Mg$_{4}$CdHgS$_{6}$ (P1) / GW (G0W0@r2SCAN) / calculated direct band gap: 3.622 eV
SrCu2SiS4 (P-42c), at 1.5 GPa / HSE06 / calculated direct band gap: 2.057 eV [experimental value: SrCu2SiS4 (P31) at ambient pressure: smallest direct gap 3.4 eV (powder, diffuse reflectance)]
Ba$_{2}$BiTaO$_{6}$ (Pmm2), -3% uniaxial deformation along [010] / HSE06@PBE / calculated direct band gap: 3.425 eV [experimental value: Ba2BiTaO6 (R-3): band gap 3.2 eV (film, 40 nm, optical absorption)]
C7H9NO2S (P1), at 2 GPa / HSE06+D3 / calculated direct band gap: 5.005 eV
NaGaSTe (Ima2), at 4.5 GPa / LAK / calculated direct band gap: 1.791 eV
Li$_{3}$SbO$_{4}$ (I4/mmm) / GW (G0W0@r2SCAN) / calculated direct band gap: 4.590 eV
Ag$_{2}$C$_{2}$N$_{2}$TeSe (P3m1) / SCAN0 / calculated direct band gap: 3.014 eV
LiCd$_{2}$GaS$_{4}$ (I$\bar{4}$), biaxially strained by +4.5% in the (001) plane / HSEsol / calculated direct band gap: 2.507 eV
GeSeTe (I2$_{1}$2$_{1}$2$_{1}$) / HSE06 / calculated direct band gap: 1.715 eV
F (Fmmm), pressure: 4 GPa / PBEsol+D3(BJ) / calculated direct band gap: 2.251 eV
SnSi$_{5}$C$_{6}$ (R3), -1% uniaxial deformation along [0001] / HSE06@PBE / calculated direct band gap: 3.667 eV
rutile SnO$_{2}$, under biaxial strain of -2.25% in the (100) plane, other dimensions fixed / HSE06 / calculated direct band gap: 3.502 eV / m$_{h}$* (harmonic average over directions): 1.371 m_e / total energy per atom referenced to zero strain: 20.98 meV per atom / mean in-plane stress (negative in compression): -12.41 GPa [experimental value: SnO2 (P42/mnm): band gap 3.6 eV (n-type)]
Tl$_{2}$BaCd$_{2}$Se$_{4}$ (C2/m) / r2SCAN / calculated direct band gap: 1.898 eV
GaS (R$\bar{3}$m) / LDA / calculated direct band gap: 1.416 eV [experimental value: GaS (3-layer polytype, R-3m): band gap 2.55 eV (film, room-temperature photoluminescence)]
H2TeNF5 (P2_1) / HSE06+D3(BJ) / calculated direct band gap: 4.329 eV
SnBrI (Pnma) / GW (G0W0@HSE06) / calculated direct band gap: 3.627 eV
As$_{7}$PS$_{12}$ (Pm) / GW (G0W0@PBEsol) / calculated direct band gap: 1.732 eV
P4S9 (P21/c), +2% uniaxial strain along [100] / r2SCAN+D4 / calculated direct band gap: 2.916 eV
Ba$_{2}$SrHf$_{3}$O$_{9}$ (P4/mmm) / WC / calculated direct band gap: 3.839 eV
Na$_{2}$BrI (P4/mmm) / HSE06 / calculated direct band gap: 4.883 eV / structural energy difference relative to the Imma form: 5.76 meV per atom
Ba2SrI6 (P-62m), -0.8% uniaxial strain along [11-20] / DD-RSH-CAM / calculated direct band gap: 4.486 eV
LiSb$_{3}$O$_{4}$Br$_{2}$ (Amm2), biaxially strained by +2% in the (100) plane / r2SCAN+D4+SOC / calculated direct band gap: 2.761 eV
Hf$_{2}$CN$_{4}$ (P$\bar{3}$m1), biaxially strained by +2% in the (0001) plane / r2SCAN0 / calculated direct band gap: 4.611 eV
HfAl$_{2}$F$_{8}$ (C2/m), biaxially strained by -1% in the (010) plane / evGW@r2SCAN / calculated direct band gap: 7.683 eV
AuAl$_{3}$In$_{2}$Se$_{8}$ (P$\bar{4}$), fixed AgAl$_{3}$In$_{2}$Se$_{8}$ cell / mBJ / calculated direct band gap: 1.403 eV
ε-TeI$_{4}$, under biaxial strain of +2.4% in the (001) plane, other dimensions fixed / HSE06+D3 (remark: doubtful: the step to a band edge, which was taken from another method's bands, may not hold here) / calculated direct band gap: 2.647 eV
RbMg4Bi3 (P4/mmm) / MN12-L / calculated direct band gap: 0.936 eV
HfZrMo$_{4}$O$_{16}$ (Pm), biaxially strained by +0.8% in the (001) plane / r2SCAN / calculated direct band gap: 3.802 eV
Mg$_{2}$SnTe$_{4}$ (I$\bar{4}$2m) / WC / calculated direct band gap: 1.274 eV
HgMg$_{4}$Se$_{2}$Te$_{3}$ (R3m), -0.8% uniaxial deformation along [11$\bar{2}$0] / PBEsol / calculated direct band gap: 0.725 eV
RbKCl2F12 (R-3) / MS-PBEl / calculated direct band gap: 3.607 eV
Cs$_{3}$NbO$_{4}$ (Imm2) / LDA / calculated direct band gap: 3.171 eV